Calculated properties

## L12 PdCu₃ (Pm-3m, #221), Au_Pd, 1 in 8
HSE06 hybrid DFT results
N(E) within ~0.4 eV of EF: 0.213 states/eV per atom

## CaFeOSe (Pnma, #62)
DD-r2SCANH results
calculated largest gap near EF: 2.496 eV
calculated highest occupied to lowest unoccupied eigenvalue gap: 2.496 eV
max. atomic spin moment ms: 3.259 Bohr magnetons
lab value: optical gap = 1.83 eV (taking the gap as indirect, at room temperature, by optical absorption, on a single crystal); CaFeOSe (Cmc21): ordered moment = 3.52 μB (for Fe, 5 K, powder neutron diffraction)